First-principles data

At the r²SCAN+rVV10 level, Se4Sm2Sr (I-42d) shows an energy of formation of -2.27 eV/atom.

At the DD-r²SCANH with spin-orbit coupling level, SrHfF6 (R-3m) shows an excess of the least direct gap over the band gap by DD-r2SCANH of 0.00 eV.

At the HSE06 level, BaCs2O7P2 (C2) shows a calculated least direct gap of 6.49 eV.

At the r2SCAN level, Hf2Ir3LuSn3 (Imm2) shows a volume of 21.7 Å³/atom.

At the r2SCAN level, Ruddlesden-Popper F7K3Mn2 shows an energy of formation of -2.99 eV/atom.

According to r²SCAN+rVV10, PdSTe (P212121) has a net moment of 0.00 μB/atom.

According to r2SCAN, As2CaMn (P21/m) has a density of 4.78 g/cm³, an energy above competing phases of 1 meV/atom, a cohesive energy of 3.67 eV/atom and a states at Fermi level of 0.06 per eV per atom.

According to PBE, CoK2Mn2S4 (C222) has a net moment of 0.00 μB/atom.

According to r²SCAN+U, La2Mn2O5 (Cmcm) has a largest atomic moment of 4.06 μB, a magnetisation of 0.00 T and a lead of parallel spins over the best other order of -20 meV per magnetic atom.

According to r2SCAN, BiNa3S4Zn (R3m) has a calculated band gap of 1.64 eV.

At the r²SCAN+U level, O8V7 (C2) shows a calculated least direct gap of 0.38 eV.

At the r²SCAN+rVV10 level, Cs2I6PbSn (Fm-3m) shows a calculated band gap of 0.91 eV. Experimentally, Cs2I6PbSn (alloy, Pnma) has a band gap of 1.35 eV (film, optical absorption onset).

At the r²SCAN+rVV10 level, As2Na5Rb (P3m1) shows a density of 2.59 g/cm³, an energy above competing phases of 31 meV/atom and a cohesive energy of 2.07 eV/atom.

At the r²SCANh level, CuRhO(PO4) (C2/c) shows a volume of 10.8 Å³/atom.

At the a study of an altermagnet's splitting in HSE06 (with r²SCAN+rVV10's k-mesh correction) level, dibarium ferrite (C2) (remark: from a coarse k-mesh) shows a mean altermagnetic splitting in HSE06 of 0.068 eV.

At the r²SCAN+U level, LiCuFeF6 (C2) shows a density of 4.19 g/cm³ and an energy above competing phases of 13 meV/atom.